Computed values

formula, symmetry, case, functional, remark, result, observed
B2 CdSc, Pm-3m, -, DFT-PBEsol, -, V/N 21 A^3/atom, -
AlMnLu2, Pbcm, -, DFT-PBE, -, E_form -0.1 eV atom⁻¹, -
Ga2NAs, P-4m2, -, DFT-PBEsol, -, V/N 16 A^3/atom, -
HfSi4C3Ge2, I-4m2, -2% uniaxial strain along [001], PET-OMat-S (machine-learned potential), -, V/N 15 A^3/atom, -
Nb7HfC2N6, Pmm2, at 10 GPa, DFT-PBE, -, DOS within ~0.4 eV of E_F 0.424 states/eV per atom, -
Co2PAs2Cl, P21, +2.4% shear strain between [001] and [010], DFT-PBEsol, -, mean nearest-neighbour (NN) spacing 2.265 Å; shortest As–X distance (X in the first shell) 2.233 Å; first-shell As bond distance (max.) 2.596 Å, -
FeCoB2, P21/m, -, DFT-PBE, -, DOS within ~0.2 eV of E_F 0.649 states/eV per atom; spin polarization near the Fermi level -67.03 %; maximum atom-resolved spin moment 1.097 μB, -
NbTaAl2O8, Cm, -1% biaxial strain in the (010) plane, DFT-PBE, -, a 12.14 Å; cell parameter along the b axis 3.826 Å; unit cell dimension c 6.458 Å; density 5.300 g/cc; mean nearest-neighbour (NN) spacing 1.868 Å; shortest O–X distance (X in the first shell) 1.796 Å, -
Ta3Ti, R-3m, on the lattice of TiMo3, DFT-PBE, -, DOS within ~0.2 eV of E_F 1.367 states/eV per atom; Fermi-surface average of v_F 4.545 10⁵ m/s, -
TiZnCu2S4, I-42m, -, vdW-DF-cx, without LO-TO splitting, ω_max(Γ) 416 cm⁻¹, -
ordered Hf0.5Zr0.5N, P4/mmm, -, optB88-vdW, without LO-TO splitting, ω_max(Γ) 508 cm⁻¹, -
Cs2BaPbCl6, P4/mmm, -, DFT-PBE, -, hole effective mass (harmonic mean over directions) 0.399 mₑ, -
Sn5PbO6, P4mm, +3% biaxial strain in the (001) plane, rev-vdW-DF2, -, calculated E_g 0.7 eV, -
MoCaSr2O6, I4/m, -, DFT-PBEsol, -, E_form -2.8 eV atom⁻¹, -
Ga8Te2Se3S3, P3m1, -, PBE+D3(BJ), -, V/N 25 A^3/atom, -
Al3BN4, Cmc21, -, PBE+D3(BJ), -, CBM effective mass 0.57 mₑ, -
Fe3MnB2, Fmm2, -, DFT-PBEsol, -, density 7.863 g/cc; mean nearest-neighbour (NN) spacing 2.110 Å; a 4.120 Å; cell parameter along the b axis 7.100 Å; unit cell dimension c 7.048 Å; ⟨d⟩ from the Mn site to its 15 NNs 2.452 Å, -
Zr2HfCo6Si6, C2/m, +1.6% biaxial strain in the (001) plane, DFT (r2SCAN), -, a 14.44 Å; cell parameter along the b axis 5.335 Å; unit cell dimension c 5.411 Å; density 7.246 g/cc; mean nearest-neighbour (NN) spacing 2.353 Å; shortest Zr–X distance (X in the first shell) 2.854 Å, -
InZr2C MAX phase, -, -3% biaxial strain in the (0001) plane, DFT (r2SCAN), -, lattice strain perpendicular to the (0001) planes 1.637 %, -
ordered Cd0.5Zn0.5O, Cm, -3% biaxial strain in the (001) plane, PET-OMat-S+D3(BJ) (machine-learned potential), -, V/N 14 A^3/atom, -
TaPbSe2, P-6m2, -, DFT-PBEsol, -, V/N 24 A^3/atom, volume 23.96 Å³/atom (diffraction)
CsTe2O6, R-3m, -, DFT (LDA), doubtful: it includes the strain energy of another functional's geometry, E_form -1.6 eV atom⁻¹, -
Mn2ZrHfSi2, P-62m, -, DFT-PBE, -, V/N 15 A^3/atom, -
ordered In0.5Ga0.5Se, -, "freestanding sheet, +1.5% biaxial strain in its plane", rev-vdW-DF2, doubtful, electron affinity χ 5.0 eV, -
Ni2PdRuSi8, P4/mmm, -, PET-OMat-S (machine-learned potential), -, lowest ω_opt(Γ) (< 0 if imaginary) 111.4 cm⁻¹, -
ZnHgMg2O4, P4/mmm, +1% biaxial strain in the (100) plane, DFT-PBEsol, -, DOS within ~0.2 eV of E_F 0.098 states/eV per atom; energy relative to the unstrained structure 0.601 meV/atom; mean in-plane normal stress in the tension-positive convention 1.256 GPa, -
PtRbCsI6, F-43m, -2.4% biaxial strain in the (111) plane, AM05, -, calculated E_g (direct) 0.300 eV, -
PbZnNb4C2, P-6m2, -, MACE-MPA-0 (machine-learned potential), -, elastic stiffness constant C44 50.82 GPa, -
Hf3ZrCN3, Pmm2, -, PET-MAD-S 1.6 (machine-learned potential), -, E_form -1.8 eV atom⁻¹, -
Nb2ZrC, P63/mmc, -, r2SCAN+rVV10, doubtful: it includes the strain energy of another functional's geometry, E_form -0.4 eV atom⁻¹, -
InIrAs, F-43m, -, PET-MAD-S 1.6 (machine-learned potential), -, G_VRH 15.40 GPa; modulus of elasticity (Hill average) 44.41 GPa; elastic stiffness constant C11 155.3 GPa; elastic stiffness constant C12 113.7 GPa; elastic stiffness constant C44 12.58 GPa; Voigt-Reuss-Hill Poisson ratio ν_VRH 0.442, -
β-silicon nitride, -, -0.8% biaxial strain in the (0001) plane, DFT (r2SCAN), -, low-frequency dielectric constant 8, "unstrained Si3N4 (P63/m): static permittivity 7.9 (ceramic, hot-pressed, at 10 GHz)"